First-principles data

DFT (r2SCAN) gives tetragonal Sc2MgIr4Ga in P4/mmm a ρ (I ∥ a) at 300 K of 6.1 μΩ cm and a ρ_c(300 K) of 6.1 μΩ cm. DFT-PBEsol gives tetragonal Ta3Si in P4_2/n a ρ (I ∥ a) at 300 K of 140 μΩ cm and a ρ_c(300 K) of 120 μΩ cm. PBEsol+SOC gives tetragonal TaNbMn2 in P4/mmm a ρ (I ∥ a) at 300 K of 5.8 μΩ cm and a ρ_c(300 K) of 5.9 μΩ cm. DFT-PBEsol gives tetragonal MnNi3 in I4/mmm a ρ (I ∥ a) at 300 K of 9.3 μΩ cm and a ρ_c(300 K) of 12 μΩ cm. When MnNi3 (ordered fcc, Pm-3m) is measured, the resistivity is 30 μΩ cm (atomically ordered, before neutron irradiation). DFT (r2SCAN) gives tetragonal HoRhIn5 in P4/mmm a ρ (I ∥ a) at 300 K of 13 μΩ cm and a ρ_c(300 K) of 20 μΩ cm. PBEsol+SOC predicts that W2C in P-31m has a ρ (I ∥ a) at 300 K of 52 μΩ cm and a ρ_c(300 K) of 48 μΩ cm. In the lab, W2C (phase not stated) shows a resistivity of 80 μΩ cm (approximate). In the lab, W2C (α) shows a resistivity of 80 μΩ cm (298 K). DFT (r2SCAN) predicts that CaCu2Si2 in I4/mmm has a ρ (I ∥ a) at 300 K of 9.7 μΩ cm and a ρ_c(300 K) of 6.9 μΩ cm. PBEsol+SOC gives rhombohedral Ge5Te6 in R-3m a ρ (I ∥ a) at 300 K of 55 μΩ cm and a ρ_c(300 K) of 76 μΩ cm. PBEsol+SOC predicts that Mg4RhPtSi2 in P-6m2 has a ρ (I ∥ a) at 300 K of 5.4 μΩ cm and a ρ_c(300 K) of 200 μΩ cm. DFT (r2SCAN) predicts that trigonal strontium digermanide has a ρ (I ∥ a) at 300 K of 44 μΩ cm and a ρ_c(300 K) of 120 μΩ cm. DFT (r2SCAN) gives hexagonal NdCuSi in P6_3/mmc a ρ (I ∥ a) at 300 K of 34 μΩ cm and a ρ_c(300 K) of 160 μΩ cm. DFT (r2SCAN) gives ZrNiBC in P4/nmm a ρ (I ∥ a) at 300 K of 33 μΩ cm and a ρ_c(300 K) of 20 μΩ cm. PBEsol+SOC gives tetragonal CuAuSn in I4/mmm a ρ (I ∥ a) at 300 K of 9.4 μΩ cm and a ρ_c(300 K) of 18 μΩ cm. DFT (r2SCAN) predicts that Ti2CdC MAX phase has a ρ (I ∥ a) at 300 K of 12 μΩ cm and a ρ_c(300 K) of 64 μΩ cm. DFT (r2SCAN) gives tetragonal Pt2Ge in I4/mmm a ρ (I ∥ a) at 300 K of 6.9 μΩ cm and a ρ_c(300 K) of 4.5 μΩ cm. PBEsol+SOC gives hafnium indium carbide MAX phase a ρ (I ∥ a) at 300 K of 9.1 μΩ cm and a ρ_c(300 K) of 50 μΩ cm. In the lab, Hf2InC (P63/mmc) shows a resistivity of 20 μΩ cm (polycrystal, 295 K). DFT (r2SCAN) gives hexagonal CaRh3B2 in P6/mmm a ρ (I ∥ a) at 300 K of 11 μΩ cm and a ρ_c(300 K) of 7.1 μΩ cm. DFT (r2SCAN) predicts that orthorhombic BaSrPd2In4 in Amm2 has a ρ (I ∥ a) at 300 K of 25 μΩ cm, an electrical resistivity along the b axis at 300 K of 26 μΩ cm and a ρ_c(300 K) of 30 μΩ cm. DFT (r2SCAN) gives rhombohedral Zr3Al4C6 in R-3m a ρ (I ∥ a) at 300 K of 25 μΩ cm and a ρ_c(300 K) of 270 μΩ cm. DFT (r2SCAN) gives NiRhP in P4/nmm a ρ (I ∥ a) at 300 K of 20 μΩ cm and a ρ_c(300 K) of 19 μΩ cm. DFT-PBEsol predicts that tetragonal Mn2RhPt in I4/mmm has a ρ (I ∥ a) at 300 K of 21 μΩ cm and a ρ_c(300 K) of 32 μΩ cm. PBEsol+SOC predicts that CaAu2Si2 in I4/mmm has a ρ (I ∥ a) at 300 K of 17 μΩ cm and a ρ_c(300 K) of 12 μΩ cm. DFT (r2SCAN) predicts that orthorhombic Ca3Al2Ge2 in Immm has a ρ (I ∥ a) at 300 K of 32 μΩ cm, an electrical resistivity along the b axis at 300 K of 37 μΩ cm and a ρ_c(300 K) of 370 μΩ cm. DFT-PBEsol gives hexagonal Y166 in P6/mmm a ρ (I ∥ a) at 300 K of 40 μΩ cm and a ρ_c(300 K) of 10 μΩ cm. DFT (r2SCAN) predicts that tetragonal Zr5Te4 in I4/m has a ρ (I ∥ a) at 300 K of 81 μΩ cm and a ρ_c(300 K) of 86 μΩ cm. PBEsol+SOC gives tetragonal Hf2Nb2Zn in I4/mmm a ρ (I ∥ a) at 300 K of 26 μΩ cm and a ρ_c(300 K) of 83 μΩ cm. DFT (r2SCAN) predicts that trigonal Ag3O in P-31m has a ρ (I ∥ a) at 300 K of 67 μΩ cm and a ρ_c(300 K) of 42 μΩ cm. DFT (r2SCAN) predicts that Y3PdZn3Si2 in P-62m has a ρ (I ∥ a) at 300 K of 75 μΩ cm and a ρ_c(300 K) of 54 μΩ cm. DFT (r2SCAN) predicts that hexagonal Ca3AuIn3Ge2 in P-62m has a ρ (I ∥ a) at 300 K of 25 μΩ cm and a ρ_c(300 K) of 22 μΩ cm. PBEsol+SOC gives L10 AgAu in P4/mmm a ρ (I ∥ a) at 300 K of 2.6 μΩ cm and a ρ_c(300 K) of 2.7 μΩ cm. DFT (r2SCAN) predicts that orthorhombic LaY5In6 in Immm has a ρ (I ∥ a) at 300 K of 34 μΩ cm, an electrical resistivity along the b axis at 300 K of 43 μΩ cm and a ρ_c(300 K) of 39 μΩ cm. DFT (r2SCAN) predicts that orthorhombic CaCu4Al in Cmmm has a ρ (I ∥ a) at 300 K of 13 μΩ cm, an electrical resistivity along the b axis at 300 K of 7.7 μΩ cm and a ρ_c(300 K) of 6.8 μΩ cm.